Simulation summary

| Formula | Space group | System | Functional | Remark | Result | experimental value |
|---|---|---|---|---|---|---|
| LiAlSi2O6 | C2/c | - | DFT (PBEsol) | - | effective isotropic shear modulus μ 78.5 GPa; Young's modulus of a randomly oriented polycrystal 198 GPa; Poisson's ratio of a randomly oriented polycrystal 0.261; elastic modulus C11 211 GPa; elastic modulus C12 93.2 GPa; elastic modulus C13 101 GPa | shear modulus 72 GPa (spodumene, single crystal, 298 K, isotropic average), Poisson's ratio 0.26 (spodumene, isotropic Voigt-Reuss-Hill average from single-crystal elastic constants); LiAlSi2O6 (keatite type, P41212): Young's modulus 118 GPa (ceramic) |
| calcite-type nickelous carbonate | - | - | BEEF-vdW | in its own antiferromagnetic order | magnetic moment 0.0 μ_B/atom | - |
| rock-salt yttrium monoantimonide | - | - | r²SCAN+D4 | - | cell volume per atom 30 Å^3/atom | volume 29.28 Å³/atom (diffraction) |
| YNiAl | P-62m | - | HSE06+D3 | - | ΔH_f -0.7 eV per atom | - |
| NaInSe2 | R-3m | - | HSEsol | - | computed minimum direct band gap 2.12 eV | - |
| CePt | Cmcm | - | HSE06+D3 | - | ΔH_f -1.3 eV per atom | formation enthalpy -207.6 kJ/mol (298 K, high temperature calorimetry) |
| A15 Zr3Au | - | - | r²SCAN+D3 | - | cell volume per atom 21 Å^3/atom | volume 20.64 Å³/atom (diffraction) |
| titanium tin carbide MAX phase | - | - | HSEsol | - | effective isotropic shear modulus μ 109 GPa; Young's modulus of a randomly oriented polycrystal 267 GPa; Poisson's ratio of a randomly oriented polycrystal 0.218; elastic modulus C11 306 GPa; elastic modulus C12 97.2 GPa; elastic modulus C13 77.5 GPa | shear modulus 83.9 GPa, Young's modulus 207.4 GPa, Poisson's ratio 0.24 |
| CsCl-type TmCd | Pm-3m | - | AM05 | - | elastic modulus C33 86.3 GPa; elastic modulus C44 50.7 GPa; elastic modulus C66 50.7 GPa | - |
| cubic zinc monosulfide | - | - | r2SCAN meta-GGA | - | cell volume per atom 20 Å^3/atom | volume 19.09 Å³/atom (diffraction) |
| double perovskite Ba2EuSbO6 | - | - | HSE06, corrected for spin-orbit coupling | - | ΔH_f -2.6 eV per atom | - |
| Sr4V2O4(Se2O5)(SeO3)4 | Fdd2 | on the r2SCAN structure | LC-ωPBE | - | computed minimum direct band gap 9.68 eV | band gap 2.66 eV (powder, UV-vis diffuse reflectance) |
| chromic fluoride | R-3c | - | optB86b-vdW | - | computed band gap 1.8 eV | - |
| zircon erbium vanadate | - | - | r²SCANh | 4f levels left out | computed band gap 4.2 eV | - |
| double perovskite strontium yttrium tantalate | - | - | B3LYP | - | a-axis lattice constant 5.842 Å; length of lattice vector b 5.930 Å; lattice constant c 10.140 Å; ∠(a, c) 125.01 deg | - |
| bismuth orthogermanate | I-43d | - | DFT (PBE) | - | cell volume per atom 16 Å^3/atom | volume 15.34 Å³/atom (diffraction) |